Cs2Mo3O10 (C2/c): calculated and measured properties

### Formation energy
| source | value | notes |
|---|---|---|
| measured | -3077 kJ/mol, or -2.126 eV/atom | formation enthalpy, monoclinic, powder, 298.15 K, solution calorimetry |
| r²SCANh | -2.192 eV/atom | calculated |
| DFT (r2SCAN) | -2.223 eV/atom | calculated |
| hybrid DFT (HSE06) | -2.055 eV/atom | calculated |
| r²SCAN+U | -2.094 eV/atom | calculated |